Computed values

Formula, Space group, System, Functional, Remark, Result, measured
MnSrAsO6, "P312, trigonal", -, PBEsol, -, average DOS within approximately ±0.4 eV of the Fermi level 0.308 states/eV per atom; near-EF spin polarization 99.62 %; largest local spin magnetic moment μ_spin 1.855 μ_B, -
Zn2Cu2Au2Pd, "C2/m, monoclinic", -, PBEsol, -, ΔHf -0.20 eV per atom, -
Co14FeGe, "P4/mmm, tetragonal", "O_i⁰, 32-atom cell", LDA, -, average DOS within approximately ±0.4 eV of the Fermi level 1.382 states/eV per atom; near-EF spin polarization -22.46 %; net spin magnetic moment per cell 42.31 μ_B; largest local spin magnetic moment μ_spin 2.346 μ_B, -
Mo4Ta5Hf, "P4/mmm, tetragonal", "(110) surface plane, 4.5 Å film", HSE12, doubtful, average DOS within approximately ±0.2 eV of the Fermi level 0.789 states/eV per atom, -
TaBa2N3, "C2/c, monoclinic", "(001) surface plane, 13.2 Å film", HSE06, -, mean nearest-neighbor separation 2.177 Å; film thickness (nucleus to nucleus) 11.59 Å; shortest interatomic distance d_min 1.874 Å, -
In5ZnLa6, "Cmmm, orthorhombic", -, HSE06, doubtful: it includes the strain energy of another functional's geometry, ΔHf -0.59 eV per atom, -
MnMgRbCsF6, "Pmmm, orthorhombic", -, SevenNet-0+D3(BJ) (machine-learned potential), -, isotropic shear modulus μ (Hill approximation) 31.79 GPa; aggregate Young's modulus Y (VRH) 81.17 GPa; ω_max(Γ) of the simulation cell 400.5 cm^-1; Rb2MgMnF6–Cs2MgMnF6 mixing energy (P4/mmm endmembers as reference) 0.779 meV/atom; VRH Poisson's ratio 0.277; polycrystalline P-wave velocity 4.801 km s⁻¹, -
SiGeC4N8, "P-43m, cubic", -, PBEsol, -, static εr 4.8, -
Cs5Na3Te8, Cm, -, PET-OMat-S+D3(BJ) (machine-learned potential), -, ΔHf -0.78 eV per atom, -
BaAu2GeTe4, I222, -, PBEsol, doubtful: it relaxed to a cell whose proportions differ from the given one's by over 8%, mean atomic volume 31.3 Å3/atom, -
AlB2-type HfB2, P6/mmm, "(10-11) surface, 14.9 Å film", PET-OMat-S (machine-learned potential), -, surface energy σ 2.73 J m⁻², -
GaCo2Ir, "F-43m, cubic", "(110) surface plane, 4.1 Å film", HSE06, -, net spin moment 1.18 μB/atom, -
diaspore-type HGaO2, -, "(010) surface plane, 5.9 Å film", HSE06, -, calculated band gap 4.75 eV, "HGaO2 (Pnma): band gap = 4.9 eV (nanostructure, UV-vis absorption)"
wolframite-type magnesium tungstate, "P2/c, monoclinic", -, optB86b-vdW, -, calculated largest energy gap near the Fermi level 3.403 eV; calculated HOMO-LUMO energy gap ΔEHL 3.403 eV, "band gap = 4.06 eV (wolframite, monoclinic)"
Ni2Ge, P63/mmc, "As substituting for Ge, 1 in 12", optB88-vdW, -, average DOS within approximately ±0.4 eV of the Fermi level 0.575 states/eV per atom, -
VLuO3, "Pnma, orthorhombic", "(001) surface plane, 5.1 Å film", r2SCAN, -, mean nearest-neighbor separation 1.971 Å; film thickness (nucleus to nucleus) 4.138 Å; shortest interatomic distance d_min 1.854 Å, -
hexagonal delafossite CuScO2, -, "Na_Cu, 1 in 8", SG4, -, substitution energy E_sub -1.19 eV, -
InAlAsSb, Pmn21, "(110) surface, 7.5 Å film", optB86b-vdW, doubtful: it includes the strain energy of another functional's geometry, surface energy σ 0.58 J m⁻², -
PdPt3S8, "R-3m, rhombohedral", -, HLE17, -, electron effective mass m* 0.47 mₑ, -
TlCdF2Cl, P4mm, "neutral Cd vacancy, 30-atom cell", HSE06, -, calculated largest energy gap near the Fermi level 2.620 eV; calculated HOMO-LUMO energy gap ΔEHL 2.620 eV, -
GaPtTi, "P63/mmc, hexagonal", "(11-20) surface plane, 8.7 Å film", r2SCAN, -, average DOS within approximately ±0.2 eV of the Fermi level 0.771 states/eV per atom, -
Al3Cu2RhZr3, "P-62m, hexagonal", -, PBEsol, -, calculated band gap 0.00 eV, -
AlIn3As2Sb2, "Pm, monoclinic", "Hg_In (site 3 of 3), 1 in 12", HSE06, -, calculated HOMO-LUMO energy gap ΔEHL 0.000 eV, -
Al3Ag5, "P-4m2, tetragonal", -, HSE06, -, average DOS within approximately ±0.4 eV of the Fermi level 0.217 states/eV per atom, -
Ru5PdGa6, C2/m, "Pb substituting for Ga (next to 6 Ga, 1 Pd and 7 Ru), 1 in 12", PET-OMat-S (machine-learned potential), -, substitution energy E_sub 2.03 eV, -
GaZr4C3, "P63/mmc, hexagonal", "Ga_Zr⁰ (6-fold site), 48-atom cell", MS-B86bl, -, average DOS within approximately ±0.4 eV of the Fermi level 0.239 states/eV per atom, -
GeAs5, "C2/m, monoclinic", -, PBEsol, -, calculated band gap 0.00 eV, -
Al3InAs2Sb2, "R3m, rhombohedral", -, MACE-MPA-0+D3(BJ) (machine-learned potential), -, mean atomic volume 27.2 Å3/atom, -
W3VTa2, "P4/mmm, tetragonal", "(110) surface plane, 8.9 Å film", mBEEF, -, calculated band gap 0.00 eV, -
Bi4Ti, "C2/c, monoclinic", "Zr_Ti, 1 in 6", r²SCAN+SOC, doubtful: it includes the strain energy of another functional's geometry, substitution energy E_sub -0.20 eV, -
RuKO3, "R-3m, rhombohedral", "(10-11) surface plane, 17.9 Å film", PBEsol, -, workfunction 3.27 eV, -
WSTe, "Pm, monoclinic", "sheet, 1 layer", optB88-vdW, -, VBM depth below vacuum 5.04 eV, -